Crystal, Space group, System, Theory, Calculated Eg^dir [eV], lab value
WMoS2Se2, P-3m1, +1% uniaxial strain along [1-100], PBEsol, 1.302, "WMoS2Se2 (alloy, P63/mmc): optical gap 1.74 eV (nanostructure, UV-Vis absorbance)"